| crystal | symmetry | case | method | remark | result | experimental value |
|---|---|---|---|---|---|---|
| PtMo3 | No. 10 | - | r2SCAN+SOC | - | volume 16 Å³/atom | PtMo3 (Pm-3n): volume = 15.50 Å³/atom (diffraction) |
| disodium diselenide (NaSe) | No. 189 | - | LDA | doubtful | volume 24 Å³/atom | - |
| Ca2NaKCl2Br4 | No. 38 | - | PET-OMat-S (machine-learned potential) | - | transverse speed of sound in a polycrystal 1.465 km/s; elastic Debye temperature 156.4 K | - |
| AuRaSeF | No. 129 | under biaxial strain of -1.5% in the (110) plane | HSE | - | volume 23 Å³/atom | - |